According to MACE-MPA-0 (machine-learned potential), FeNiC2O6 [R-3] (remark: not the ground state; without LO-TO splitting) has a top optical phonon of 1328 cm-1.
According to PBE, titania [P3121, #152] has a volume of 20.0 Å³/atom. In experiments on TiO2 (P42/mnm), the volume is 10.39 Å³/atom (300 K, diffraction).
According to PBE+D3, GeSSe [P3m1, #156] (+1% [1-100] uniaxial strain, lateral dimensions fixed) (remark: doubtful: so small a gap may close between the k-points) has a calculated band gap of 0.04 eV.
According to rev-vdW-DF2, iron(II) chloride [C2/m, #12] (ε_[010] = +1%, uniaxial) (remark: not the ground state) has a volume of 20.7 Å³/atom. In the lab, unstrained FeCl2 (R-3m) shows a volume of 21.91 Å³/atom (diffraction).